With Boltzmann equation in r2SCAN, we obtain for Cu2AgPS4 (Pmn2_1, no. 31) an off-diagonal share of the lattice thermal conductivity at 300 K from r2SCAN Boltzmann transport of 13.00 %, a ratio of the largest to the smallest principal lattice thermal conductivity at 300 K calculated with r2SCAN of 1.13, a lattice thermal conductivity along the least conductive direction at 300 K (r2SCAN) of 1.17 W/(m·K), a mean phonon Γ/ω (r2SCAN, 300 K) of 5.0 % and an average lattice thermal conductivity at 300 K from the Boltzmann transport equation with r2SCAN of 1.25 W/(m·K).
With HSE, we obtain for MoSc2O6 (P321, no. 150) a computed electronic band gap of 3.7 eV.
Calculations on GaRhSc2 (Fm-3m, no. 225) with r²SCAN yield a B_0 of 116 GPa.
Calculations on Sc2Si3 (Fdd2, no. 43) with anisotropic Eliashberg theory in r2SCAN yield a superconducting transition temperature from anisotropic Eliashberg theory in r2SCAN, including any correction for spin-orbit coupling of 0.2 K.
Calculations on InBi3Te6 (Cm, no. 8) with HSE yield a computed electronic band gap of 0.7 eV.
With r2SCAN+rVV10, we obtain for a (001)-oriented In5Hg2Te2 surface (Cmce, no. 64) a work function φ of 3.9 eV.
Calculations on zincblende BeTe with r2SCAN, Reuss's bound at 300 K yield a bulk modulus (Reuss bound) at 300 K calculated with r²SCAN of 57.0 GPa. Experimentally, it has a bulk modulus of 66.8 GPa (zinc blende (B3), powder, 300 K).
With an optimally tuned hybrid (PBE-based), we obtain for Tb2SrO4 (Pnma, no. 62) (remark: 4f levels left out) a computed band gap indirectness (E_dir − E_g) from the optimally tuned hybrid of 0.00 eV, a tuned short-range exact-exchange admixture of 26.3 % and a WF spread Ω for the orbital used to tune the hybrid of 1.30 Å².
With r²SCAN, we obtain for the (100) surface of Tl2PbO4 (Fd-3m) (remark: may be polar) a surface energy of 0.6 J m-2.
Calculations on GaCr2C (P6_3/mmc, no. 194) with r²SCAN yield a volume per atom of 12 Å³/atom.
Calculations on AlSrSi (P-6m2, no. 187) with r2SCAN, with independent particles yield a thin-film extinction coefficient (k) at λ = 365 nm of 2.15 and a film RI at 365 nm of 3.26.
Calculations on Pt2La5O12 (C2/m, no. 12) with r²SCAN yield a ΔE_f of -2.7 eV per atom.
Calculations on a (10-13)-oriented CdSe surface (P3_221, no. 154) with r2SCAN+rVV10 yield a surface energy of 0.6 J m-2.
Calculations on Sr2BaO3 (P-3m1, no. 164) with r2SCAN0 yield a computed electronic band gap of 5.1 eV.
Calculations on SnZrF6 (P2/c, no. 13) with r2SCAN+rVV10 yield a B_0 of 50 GPa.
Calculations on L21 AlCoMn2 with r²SCAN yield a maximum magnetic moment on an individual atom of 3.37 μB, a volume magnetization μ_0M of 1.87 T, a magnitude of the spin polarisation of the Fermi-level density of states of 9 % and a FM stabilisation energy against the most favourable competing order of 103 meV per magnetic atom. Experiment gives AlCoMn2 (inverse Heusler, F-43m) a saturation moment per atom of 0.5 μB.
Calculations on VZrKF7 (Pnna, no. 52) with Boltzmann equation in r2SCAN+U (remark: without scattering by spins) yield a ratio of the largest to the smallest principal lattice thermal conductivity at 300 K in r2SCAN with a Hubbard U correction of 1.31, a lattice thermal conductivity κ_l along the lowest-conductivity direction, calculated with r²SCAN+U at 300 K of 0.95 W/(m·K) and an orientation-averaged phonon thermal conductivity at T = 300 K from r²SCAN+U Boltzmann transport calculations of 1.11 W/(m·K).
With phonons at Γ and the response to a field (r2SCAN+rVV10), we obtain for ScSI (Pmmn, no. 59) a static relative permittivity supplied to AMSET of 11.3 and an effective polar optical phonon energy of 38 meV.
Calculations on LaMgCu2 (P63/mmc) (compare: mixture) with GGA-PBEsol yield a V_PBEsol of 20.00 Å³/atom and a PBEsol formation enthalpy ΔH_f at 0 K of -0.134 eV per atom.
Calculations on a (103)-oriented Fe11VY surface (Imm2, no. 44) with r²SCAN yield a surface energy of 2.3 J m-2.
Calculations on Sn8Te7S (R3m) with r2SCAN+rVV10 yield a phonon mean free path at 50% cumulative lattice thermal conductivity at 300 K (BTE, r2SCAN) of 6.2 nm and a 4ph scattering rate Γ_4ph normalised by the total rate for heat-carrying modes at 300 K (BTE with r2SCAN force constants) of 17.8 %.
Calculations on ordered HgSe0.25S0.75 (P-43m, no. 215) with r²SCAN yield a density of 7.55 g cm⁻³, an energy relative to competing phases of 28 meV/atom, a crystal binding energy relative to isolated atoms of 1.87 eV per atom and a N(E_F) of 0.00 per eV per atom.
With Meep, on r2SCAN+U with the gap of HSE06, we obtain for MoLa3O7 (Pmn2_1, no. 31) a wire-grid polarizer extinction ratio at 365 nm of 0.6 dB and a wire-grid polarizer transmittance at 365 nm of 96 %.
With PBEsol, with independent particles, we obtain for ErHo6S8 (Fm-3m, no. 225) (gap: HSE06, wavelength: 365, period: 100, width: 30, height: 150) a film RI at 365 nm of 2.45 and a thin-film extinction coefficient (k) at λ = 365 nm of 0.73.
With r²SCAN, we obtain for Bi3Cd4Rb (P4/mmm, no. 123) a ΔE_f of -0.2 eV per atom.
Calculations on GeSe2O6 (P2_1/c, no. 14) with r²SCAN yield a frequency of the highest optical mode at q = 0 neglecting LO–TO splitting of 848 1/cm, a fraction of the full-spectrum IR intensity in the strongest line between 770 and 1250 cm⁻¹ of 0.00 %, an IR intensity of the strongest mode between 770 and 1250 cm⁻¹ of 27 km/mol per formula unit, a total IR intensity per unit volume between 770 and 1250 cm⁻¹ of 0.221 km/mol per Å³ and a frequency of the strongest IR mode between 770 and 1250 cm⁻¹ of 835 1/cm.
Calculations on GaPt2Sb (Pmn2_1, no. 31) with r2SCAN+rVV10 yield a ΔE_f of -0.5 eV per atom.
Calculations on CrSr3S5 (P6_3/mcm, no. 193) with r²SCAN yield a volume per atom of 22 Å³/atom.
With r2SCAN+rVV10, we obtain for SnIr2Y2 (Immm, no. 71) a signed spin polarisation of the current (majority +, minority −) of 0.00 %, a r.m.s. velocity on the Fermi surface of 4.81 10⁵ m/s, a lowest intraband plasma frequency over all polarization directions of 3.15 eV, a ρ_0λ of 16.5 10⁻¹⁶ Ω m², a resistivity times electron mean free path along the axis where the product is smallest of 11.4 10⁻¹⁶ Ω m² and a highest ρλ among the transport axes of 29.5 10⁻¹⁶ Ω m².
With r2SCAN+DMFT at 600 K with J = 0.6 eV and a fixed double counting, paramagnetic, from the conductivity under 0.5 eV, we obtain for Co3FeGe (Cmcm, no. 63) (j: 0.6, double counting: fixed, bands: r2scan, kelvin: 600, wavelength: 5000) a plasma energy ħω_p from σ_1(ω) below 0.5 eV in dynamical mean-field theory of 4.19 eV.
Calculations on Pd21La2P6 (Fm-3m, no. 225) with r²SCAN yield a shear modulus G of 39 GPa and a Young's modulus of elasticity of 108 GPa.
Calculations on GaHfCu2 (P6_3/mmc, no. 194) with r²SCAN yield a shear modulus G of 68 GPa and a Young's modulus of elasticity of 178 GPa.